First-principles data

ordered InP0.6As0.4 (Cm, no. 8), at 2 GPa; mTASK; calculated lowest direct band-gap energy E_dir 1.554 eV; vs experiment: InP0.6As0.4 (alloy, F-43m): band gap = 0.93 eV (film, 4 K, photoluminescence)
WC-type MoN (P-6m2); HSE06; DOS within ~0.4 eV of EF 0.443 states/eV per atom